DFT results

At the PBE0@PBE level, Ge2SeTe in Cm (+2% biaxial strain in the (010) plane, other dimensions held) shows a calculated energy gap of 1.34 eV.

According to MS2, tetragonal Al2CoCu in I4/mmm has a calculated energy gap of 0.00 eV.

According to DFT-PBEsol, cubic PbHfO3 (lead hafnate) in Pm-3m (at the lattice parameters of PbTiO3) has a calculated energy gap of 2.37 eV. In the lab, unstrained PbHfO3 (perovskite, Pbam) shows a band gap of 3.4 eV (optical measurement).

According to DFT-r2SCAN, monoclinic In2Sn2Ni3 in C2/m has a calculated energy gap of 0.00 eV.